Calculated properties

Calculations on Sn₂SSeTe₂ in P3m1, No. 156 with DFT-PBEsol yield an electronic DOS in a window of about ±0.2 eV centered on the Fermi energy of 0.537 states/eV per atom.

With MACE-MPA-0 (machine-learned potential), we obtain for SnMgK₂O₄ in F4̄3m, No. 216 (remark: without LO-TO splitting) a highest phonon wavenumber at q = 0 (without LO–TO splitting) of 814 1/cm.

Calculations on BaSrZrNbO6 in P4mm (-1.2% biaxial strain in the (100) plane) with DFT-PBE yield a volume of 14.1 Å^3/atom.

With DFT-PBEsol, we obtain for ordered GeS₀.₅Te₀.₅ in Pm, No. 6 a volume of 24.0 Å^3/atom.

With DFT-PBE, we obtain for FeNiB2 in Pmc21 (remark: doubtful) an electronic DOS in a window of about ±0.2 eV centered on the Fermi energy of 0.278 states/eV per atom.

Calculations on IrRu₆ in P3̄m1, No. 164 with DFT (r2SCAN) yield a volume of 13.7 Å^3/atom.

Calculations on CoIr₂Ru₂ in R3m, No. 160 with BLYP (remark: doubtful: it includes the strain energy of another functional's geometry) yield an E_form of 0.13 eV atom⁻¹.

With PBE+D3(BJ), we obtain for AuLiS in Fddd, No. 70 a volume of 18.1 Å^3/atom. Experimentally, AuLiS (Fddd) has a volume of 18.69 Å³/atom (153 K, diffraction).

Calculations on ordered W₀.₅Mo₀.₅Se₂ in P6̄m2, No. 187 (-1% isotropic strain within the (0001) plane) with GFN1-xTB (tight binding) yield a reciprocal of the direction-averaged inverse hole effective mass of 0.736 m_e, a strain energy E_s of 2.166 meV atom⁻¹ and a mean in-plane stress σ_∥ (positive = tensile) of -1.824 GPa.

Calculations on ordered Sn₀.₁Si₀.₄Ge₀.₅ in Cm, No. 8 (+3.6% isotropic strain within the (010) plane) with GFN1-xTB (tight binding) yield a strain energy E_s of 25.59 meV atom⁻¹ and a mean in-plane stress σ_∥ (positive = tensile) of 4.535 GPa.

With DFT-PBEsol, we obtain for GaN in P-6m2 an electronic DOS in a window of about ±0.2 eV centered on the Fermi energy of 0.265 states/eV per atom, an average Fermi velocity of 5.020 10⁵ m/s and a total energy per atom referenced to the wurtzite (B4) structure of 925.9 meV atom⁻¹.

With MACE-MPA-0+D3(BJ) (machine-learned potential), we obtain for CSi₃O₈ in C2, No. 5 a lowest zone-centre optic mode frequency (negative when imaginary) of 74.25 1/cm.